ordered Ga0.5Al0.5N (P3m1, No. 156) (ε_biax = +1.2% in the (0001) plane) was studied in PET-OMat-S (machine-learned potential), where its energy relative to the unstrained cell equals 4.154 meV/atom and its mean in-plane stress, positive in tension equals 4.856 GPa. Within DFT-PBEsol, Ga3NPAs (P3m1) (on the lattice of Al3NPAs) is found to have a bulk modulus of 99 GPa. Within DFT-PBE, SiO2 (silica) (I41/amd, No. 141) (external pressure of 9 GPa) (remark: doubtful: it includes the strain energy of another functional's geometry) is found to have an enthalpy relative to the P3121 structure of 28.54 meV/atom. the Ga-Pt compound GaPt7 (Fm-3m, No. 225) was studied in DFT (r2SCAN), where its density of states within about 0.2 eV of the Fermi level equals 1.072 states/eV per atom. Within WC, the nickel zinc titanium oxide NiZnTi2O6 (R3, No. 146) (uniaxial [1-100] strain of -3%, laterally clamped) is found to have a net magnetic moment of 0.2 μB/atom. LaPrCl6 (P-6) (+1.6% biaxial strain in the (0001) plane) was studied in DFT (r2SCAN), where its largest spin moment on one atom equals 1.855 μB. TiO2 (titanium dioxide) (P6422, No. 181) was studied in DFT-PBEsol, where its density equals 2.240 g/cm³, its mean distance to the nearest neighbour equals 1.810 Å, its lattice constant a equals 5.715 Å, its lattice constant c equals 6.279 Å and its mean distance from the Ti site to its 4 nearest neighbours equals 1.810 Å. As measured, TiO2 (rutile, P42/mnm) has a density of 4.2 g/cm³ (293 K). Within DFT-PBEsol, a 2D slab of hafnium titanium sulfide Hf2TiS6 (+1% in-plane biaxial strain) is found to have an energy relative to the unstrained cell of 1.826 meV/atom and a mean in-plane stress, positive in tension of 0.952 N/m. potarite (PdHg) (P4/mmm) (+3% biaxial strain in the (001) plane) was studied in DFT-PBE, where its strain normal to the (001) plane equals -4.963 %. the strontium tin iodide Sr3SnI8 (P3m1, No. 156) was studied in rev-vdW-DF2, where its volume equals 44 Å³/atom. Within SevenNet-l3i5 (machine-learned potential), the barium calcium niobium oxide BaCaNb2O6 (P4/mmm, No. 123) is found to have a bulk modulus of 168 GPa. Within DFT (r2SCAN), TiNiSi4 (Amm2) (at 5 GPa) (remark: doubtful: the average over energy may be far from the value at the Fermi level itself, and can even change the other way) is found to have a density of states within about 0.2 eV of the Fermi level of 0.511 states/eV per atom. Within r2SCAN+D3(BJ), LaYAl2O6 (I-42m) is found to have a volume of 10 Å³/atom. SnGe3O8 (Cmmm) was studied in DFT-PBEsol, where its calculated smallest direct gap equals 1.133 eV. ordered GaP0.5As0.5 (Pmn21, No. 31) was studied in SCAN, where its calculated band gap equals 1.1 eV. As measured, GaP0.5As0.5 (alloy, F-43m) has a band gap of 2.0 eV (300 K). ordered SnS1.5Se0.5 (Pmc21, No. 26) (+2% strain applied along the [010] axis) was studied in PBE+D3(BJ), where its lattice constant a equals 3.695 Å, its lattice constant b equals 6.544 Å, its lattice constant c equals 11.74 Å, its density equals 4.827 g/cm³, its mean distance to the nearest neighbour equals 2.609 Å and its shortest distance from S to its first shell of neighbours equals 2.586 Å.